DFT results

Crystal	Symmetry	System	Method	Volume [Å³ per atom]	measured
ordered Sn0.5Si0.5O2	No. 82	[100] axis strained uniaxially by -1.2%	N12	19	-
Pt2AuAl	No. 123	-	r2SCAN	15	-
rubidium hexafluoroplatinate(IV)	No. 225	-	LDA	16	-
scheelite-type silver pertechnetate	No. 88	-	PET-OMat-S (machine-learned potential)	15	volume = 13.84 Å³/atom (100 K, diffraction)